Calculated properties

## TaMoN (P4/nmm, No. 129)
HSE06 hybrid DFT results
mean atomic volume: 12.2 Å³/atom
experiment: volume 12.34 Å³/atom (diffraction)

## CaGa2P2O7 (R32, No. 155)
SOGGA results
remark: doubtful: it includes the strain energy of another functional's geometry
formation energy per atom: -2.05 eV per atom

## Mo3Ge2Si4 (C222, No. 21)
OFR2 results
remark: doubtful: it includes the strain energy of another functional's geometry
formation energy per atom: -0.29 eV per atom

## BaSrScNbO6 (Cm, No. 8), +1% (001) biaxial strain
GW (G0W0@HSE06) results
calculated E_g (direct): 4.863 eV

## AgCuCdGeSe3S (P1)
SOGGA results
formation energy per atom: -0.28 eV per atom

## Na2SrSiO4 (I-42m, No. 121)
DFT (PBEsol) results
formation energy per atom: -2.49 eV per atom

## potassium lanthanum sulfide (KLaS2) (R-3m, No. 166), -3% [1-100] uniaxial strain
PET-OMat-S (machine-learned potential) results
ΔE vs. the undeformed cell: 5.372 meV/atom
uniaxial stress (+ tensile, − compressive): -1.906 GPa

## zirconium tin carbide MAX phase
optB86b-vdW results
density of states N(E) averaged over approximately E_F ± 0.2 eV: 0.401 states/eV per atom

## Y6In2GaP3 (C2/m, No. 12)
HSE06 hybrid DFT results
density of states N(E) averaged over approximately E_F ± 0.4 eV: 0.376 states/eV per atom

## TaSi (I4_1/amd, No. 141)
WC results
density of states N(E) averaged over approximately E_F ± 0.2 eV: 0.698 states/eV per atom
mean Fermi velocity ⟨v_F⟩: 4.738 10⁵ m/s

## AuInSn (Ima2, No. 46)
DFT (PBEsol) results
lowest Γ-point phonon frequency excluding acoustic modes (imaginary reported as negative): 20.22 cm^-1

## Rb4RuO4 (C2/m, No. 12), sheared by +2.25% between the [100] and [010] axes
SCAN+rVV10 results
magnetic moment per atom: 0.22 μ_B/atom